Calculated properties

With r2SCAN+rVV10, we obtain for MnYO$_{3}$ in P6$_{3}$cm a unit-cell edge length a of 6.093 angstrom and a cell length c of 11.431 angstrom. Measurements on it find a = 6.121, c = 11.4 Å (hexagonal, 6 K, neutron powder diffraction).
With revTPSS, we obtain for AlB2-type ThSi$_{2}$ a unit-cell edge length a of 4.094 angstrom and a cell length c of 4.128 angstrom. Experiment gives it a = 4.136, c = 4.126 Å (AlB2 type, low-temperature form).
With r2SCAN0, we obtain for NbAgO$_{3}$ in Pbcm a unit-cell edge length a of 5.546 angstrom, a b of 5.613 angstrom and a cell length c of 15.505 angstrom. As measured, it has a = 5.546, b = 5.603, c = 15.636 Å (292 K, diffraction, on the paper's own axes).
With GGA-PBEsol, we obtain for B2 ScCu in Pm-3m a unit-cell edge length a of 3.211 angstrom. Measurements on ScCu (Pm-3m) find a = 3.256 Å (diffraction).
With rVV10, we obtain for Sc$_{2}$CdS$_{4}$ in Fd-3m a unit-cell edge length a of 10.837 angstrom. As measured, it has a = 10.726 Å (experimental value from ICSD).
With revPBE+D3, we obtain for marcasite RuP$_{2}$ a unit-cell edge length a of 5.080 angstrom, a b of 5.840 angstrom and a cell length c of 2.834 angstrom. As measured, RuP2 (Pnnm) has a = 5.117, b = 5.891, c = 2.871 Å (diffraction, on the paper's own axes).
With rVV10, we obtain for AgAsSe$_{2}$ in R-3m a unit-cell edge length a of 3.974 angstrom and a cell length c of 19.825 angstrom. As measured, it has a = 3.915, c = 20.376 Å (diffraction).
With RPBE, we obtain for Al$_{2}$Li$_{3}$ in R-3m a unit-cell edge length a of 4.498 angstrom and a cell length c of 14.275 angstrom. When Al2Li3 (R-3m) is measured, a = 4.508, c = 14.259 Å.
With r2SCAN+D3, we obtain for rhombohedral BiFeO3 in R3c a unit-cell edge length a of 5.561 angstrom and a cell length c of 13.768 angstrom. Experiment gives it a = 5.578, c = 13.868 Å (rhombohedrally distorted perovskite, hexagonal setting).
With r²SCAN, we obtain for Al$_{20}$Ti$_{2}$La in Fd-3m a unit-cell edge length a of 14.653 angstrom. Measurements on it find a = 14.771 Å (298 K, diffraction).
Calculations on TbFeO3 in Pnma with r2SCAN+rVV10 yield a unit-cell edge length a of 5.597 angstrom, a b of 7.581 angstrom and a cell length c of 5.263 angstrom. Experimentally, TbFeO3 (Pnma) has a = 5.602, b = 7.635, c = 5.326 Å (diffraction, on the paper's own axes).
With LAK, we obtain for 1T-TiSe$_{2}$ a unit-cell edge length a of 3.618 angstrom and a cell length c of 6.377 angstrom. In experiments on it, a = 3.535, c = 6.004 Å (octahedral).
Calculations on Ba5In4Te4S7 in Imm2 with revPBE yield a unit-cell edge length a of 4.463 angstrom, a b of 40.403 angstrom and a cell length c of 7.571 angstrom. When it is measured, a = 4.376, b = 39.11, c = 7.345 Å (293 K, diffraction, on the paper's own axes).
Calculations on AlTa$_{2}$C MAX phase with optB86b-vdW yield a unit-cell edge length a of 3.082 angstrom and a cell length c of 13.898 angstrom. In the lab, AlTa2C (P63/mmc) shows a = 3.07, c = 13.8 Å (MAX phase).
With vdW-DF-cx, we obtain for Tb$_{2}$Ba$_{3}$P$_{4}$S$_{16}$ in Pbcn a unit-cell edge length a of 18.940 angstrom, a b of 10.189 angstrom and a cell length c of 12.545 angstrom. When it is measured, a = 19.113, b = 10.261, c = 12.616 Å (293 K, diffraction, on the paper's own axes).
Calculations on NdB4 in P4/mbm with BLYP yield a unit-cell edge length a of 7.294 angstrom and a cell length c of 4.169 angstrom. Measurements on NdB4 (P4/mbm) find a = 7.219, c = 4.102 Å (tetragonal).
With BEEF-vdW, we obtain for KAg2PS4 in I-42m a unit-cell edge length a of 6.751 angstrom and a cell length c of 8.421 angstrom. In experiments on KAg2PS4 (I-42m), a = 6.598, c = 8.155 Å (single crystal, 293 K, single-crystal X-ray diffraction).
With DFT-LDA, we obtain for cubic Laves phase Fe$_{2}$Lu a unit-cell edge length a of 6.897 angstrom. Experiment gives it a = 7.222 Å (C15 Cu2Mg type).
With BEEF-vdW, we obtain for C16 NiZr$_{2}$ in I4/mcm a unit-cell edge length a of 6.522 angstrom and a cell length c of 5.257 angstrom. When it is measured, a = 6.47, c = 5.24 Å (CuAl2 type, X-ray diffraction).
With DFT-LDA, we obtain for alpha-MoNa$_{2}$O$_{4}$ a unit-cell edge length a of 8.908 angstrom. In experiments on MoNa2O4 (Fd-3m), a = 9.109 Å (298 K, diffraction).
Calculations on YNiC2 in Amm2 with vdW-DF2 yield a unit-cell edge length a of 3.692 angstrom, a b of 4.575 angstrom and a cell length c of 6.188 angstrom. In the lab, it shows a = 3.573, b = 4.508, c = 6.035 Å (orthorhombic CeNiC2-type, Amm2 setting, powder XRD, on the paper's own axes).
Calculations on InRbS$_{2}$ in C2/c with optB88-vdW yield a unit-cell edge length a of 11.154 angstrom, a b of 11.155 angstrom, a cell length c of 15.669 angstrom and a β of 100.28 °. As measured, it has a = 11.065, b = 11.064, c = 15.58 Å (single crystal, 153 K, single-crystal X-ray diffraction, on the paper's own axes).
Calculations on ilmenite-type TiMnO$_{3}$ with rev-vdW-DF2 yield a unit-cell edge length a of 5.109 angstrom and a cell length c of 14.185 angstrom. Experiment gives TiMnO3 (R-3) a = 5.137 Å (ilmenite, 298 K).
With HSE, we obtain for ZrCuRbS$_{3}$ in Cmcm a unit-cell edge length a of 3.772 angstrom, a b of 14.820 angstrom and a cell length c of 9.819 angstrom. When ZrCuRbS3 (Cmcm) is measured, a = 3.76 Å (single crystal, 293 K, single-crystal X-ray diffraction, on the paper's own axes).